Formula, Symmetry, System, Theory, Remark, V/N [Å³/atom], observed
CoCu, "P4/mmm, tetragonal", "(3,3) superlattice", PBE, -, 11.4, -
Ge₂N₂O, "Cmc2₁, orthorhombic", -, PET-MAD-S 1.6 (machine-learned potential), -, 13.8, volume = 13.68 Å³/atom (diffraction)
MnFeC2O6, R-3, 1 + 1 superlattice, CHGNet 0.3.0 (machine-learned potential), not the ground state, 10.5, -
MnCdSn₂N₂P₂, "P3m1, trigonal", "(1,1) superlattice", PBEsol, -, 17.8, -
ordered AlAs₀.₅P₀.₅, "R3m, rhombohedral", "(2,2) superlattice", PBEsol, -, 21.7, -
rocksalt HfN, "Fm3̄m, cubic", -, r²SCAN, -, 11.5, volume = 11.53 Å³/atom (diffraction)
InB₂P₂As, "I4̄m2, tetragonal", -, PBEsol, -, 16.1, -
NbW₂, "Fmmm, orthorhombic", -, vdW-DF-C09, -, 16.3, -